At the PET-OMat-S (machine-learned potential) level, the Hf-Co-Cu-Au compound Hf$_{3}$Co$_{2}$Cu$_{2}$Au in Ama2 shows a cell volume per atom of 16.0 Å3/atom. At the MACE-MPA-0 (machine-learned potential) level, the Nb-Pt-Al compound Nb$_{2}$PtAl$_{3}$ in P6$_{3}$/mmc shows a cell volume per atom of 15.9 Å3/atom. According to DFT (r2SCAN), nickel titanium germanide (Ni$_{6}$TiGe$_{4}$) in P$\bar{6}$m2 has a cell volume per atom of 12.7 Å3/atom. At the PBEsol+D3(BJ) level, ordered Mg$_{0.75}$Cd$_{0.25}$S in P$\bar{4}$3m shows a cell volume per atom of 22.9 Å3/atom. At the r2SCAN+rVV10 level, CuIrRu8Ni6 in C2/m shows a cell volume per atom of 12.4 Å3/atom. At the DFT (r2SCAN) level, the Sc-Ru-Pd compound Sc$_{2}$RuPd in P4/mmm shows a cell volume per atom of 17.1 Å3/atom. According to r2SCAN+rVV10, GeSi$_{2}$ in P2$_{1}$/m has a cell volume per atom of 20.8 Å3/atom. According to DFT (r2SCAN), scandium monosulphide in P6$_{3}$/mmc has a cell volume per atom of 17.8 Å3/atom. In experiments on ScS (Fm-3m), the volume is 17.23 Å³/atom (diffraction).